Simulation summary

ordered Ga₀.₇₅Al₀.₂₅As₀.₂₅Sb₀.₅P₀.₂₅ (space group Pm); PET-OMAD-S (machine-learned potential); volume 24.7 Å³ per atom
Ba2BiSbO2Te3 (space group Cm); r²SCAN-L; volume 30.2 Å³ per atom
antiperovskite Sr3PbO (space group Pm-3m); DFT-PBEsol; volume 26.8 Å³ per atom [measured: volume = 27.32 Å³/atom (diffraction)]
ordered ZnAl₀.₂₅Ga₀.₇₅PO (space group P1); DFT-r2SCAN; volume 15.6 Å³ per atom
ZrTa7 (space group P4/mmm); r²SCAN+rVV10; volume 18.4 Å³ per atom
SrNiSeO₆ (space group P312); SG4; volume 12.3 Å³ per atom
GaAl₃N₃P (space group Amm2); DFT-HSE06; volume 12.7 Å³ per atom
In₂GaPBi₂ (space group P3m1); DFT-PBEsol; volume 31.5 Å³ per atom